{"formula": "roterbärite (CuPdBiSe3)", "xc": "PET-MAD-S 1.6 (machine-learned potential)", "volume [Å3/atom]": 23.2, "measured": "volume = 22.66 Å³/atom (diffraction)"}
{"formula": "monoclinic CaZrAs2O8", "sg": "#12", "xc": "DFT-HSE06", "volume [Å3/atom]": 14.5}
{"formula": "Lu2SnGeO7", "sg": "Imma", "xc": "DFT-PBEsol", "volume [Å3/atom]": 11.6}
{"formula": "orthorhombic CoNiInSb", "sg": "#51", "xc": "vdW-DF-cx", "volume [Å3/atom]": 17.1}
{"formula": "monoclinic KCdFBr2", "sg": "#11", "xc": "SevenNet-0+D3(BJ) (machine-learned potential)", "volume [Å3/atom]": 28.0}
{"formula": "tetragonal RuRh2Pt", "sg": "#139", "xc": "DFT-r2SCAN", "volume [Å3/atom]": 14.0}
{"formula": "cubic In6Ga2PtO8", "sg": "#225", "xc": "SevenNet-l3i5 (machine-learned potential)", "volume [Å3/atom]": 15.4}
{"formula": "orthorhombic VWAsP", "sg": "#31", "xc": "DFT-r2SCAN", "volume [Å3/atom]": 14.9}
{"formula": "CuAu-ordered CuInS2", "sg": "#115", "xc": "DFT-r2SCAN", "volume [Å3/atom]": 21.2, "measured": "CuInS2 (I-42d): volume = 21.22 Å³/atom (diffraction)"}
{"formula": "orthorhombic RuSn3Pb5", "sg": "#38", "xc": "DFT-PBEsol", "volume [Å3/atom]": 26.6}
{"formula": "monoclinic Mn2Fe2Pt4Ni5", "sg": "#8", "xc": "DFT-PBEsol", "volume [Å3/atom]": 12.5}
{"formula": "monoclinic PbSe", "sg": "#12", "xc": "r2SCAN+rVV10", "volume [Å3/atom]": 31.8, "measured": "PbSe (Fm-3m): volume = 28.67 Å³/atom (298 K, diffraction)"}
{"formula": "monoclinic CuHgInTe3", "sg": "#8", "xc": "DFT-r2SCAN", "volume [Å3/atom]": 32.0}
{"formula": "SnGe3S4Se4", "sg": "P222", "xc": "r2SCAN+D3(BJ)", "volume [Å3/atom]": 28.4}
{"formula": "monoclinic CaTi2WO8", "sg": "#12", "xc": "DFT-PBEsol", "volume [Å3/atom]": 12.0}
{"formula": "Cu4CoSn2S7", "sg": "C2", "xc": "PET-OMat-S+D3(BJ) (machine-learned potential)", "remark": "not the ground state", "volume [Å3/atom]": 19.3}
{"formula": "monoclinic LaBiO2Se", "sg": "#11", "xc": "SevenNet-l3i5 (machine-learned potential)", "volume [Å3/atom]": 21.5}
{"formula": "rhombohedral Ti4Mo3", "sg": "#166", "xc": "DFT-r2SCAN", "volume [Å3/atom]": 16.1}
{"formula": "tetragonal Ni8BC3", "sg": "#89", "xc": "DFT-HSE06", "volume [Å3/atom]": 8.5}
{"formula": "tetragonal TaSn2", "sg": "#140", "xc": "DFT-PBEsol", "volume [Å3/atom]": 21.8, "measured": "TaSn2 (Fddd): volume = 22.04 Å³/atom (diffraction)"}
{"formula": "monoclinic Sr4As2ClBr", "sg": "#10", "xc": "PET-OMAD-S (machine-learned potential)", "volume [Å3/atom]": 31.1}
{"formula": "KNa2P", "sg": "Pmmn", "xc": "DFT-r2SCAN", "volume [Å3/atom]": 28.0}
{"formula": "monoclinic Be4HfZr", "sg": "#12", "xc": "DFT-HSE06", "volume [Å3/atom]": 13.3}
{"formula": "rhombohedral Rb2SrSe2O8", "sg": "#166", "xc": "DFT-r2SCAN", "volume [Å3/atom]": 16.2}
{"formula": "tetragonal Fe2Al", "sg": "#139", "xc": "PET-OMat-S (machine-learned potential)", "volume [Å3/atom]": 12.1}
{"formula": "orthorhombic CdHgOSe", "sg": "#29", "xc": "MACE-MPA-0 (machine-learned potential)", "volume [Å3/atom]": 22.6}
{"formula": "rhombohedral Ba2AuN", "sg": "#166", "xc": "DFT-PBEsol", "volume [Å3/atom]": 26.9}
{"formula": "tetragonal FeBi2", "sg": "#140", "xc": "DFT-PBEsol", "volume [Å3/atom]": 22.2}
{"formula": "orthorhombic Nb4W3", "sg": "#69", "xc": "DFT-r2SCAN", "volume [Å3/atom]": 17.0}
{"formula": "trigonal Ba2SrFe2SnO9", "sg": "#164", "xc": "DFT-PBEsol", "volume [Å3/atom]": 12.3}
{"formula": "KBr2", "sg": "C2/m", "xc": "MACE-MPA-0 (machine-learned potential)", "volume [Å3/atom]": 44.6}
{"formula": "orthorhombic HfTi4N5", "sg": "#71", "xc": "DFT-r2SCAN", "volume [Å3/atom]": 10.0}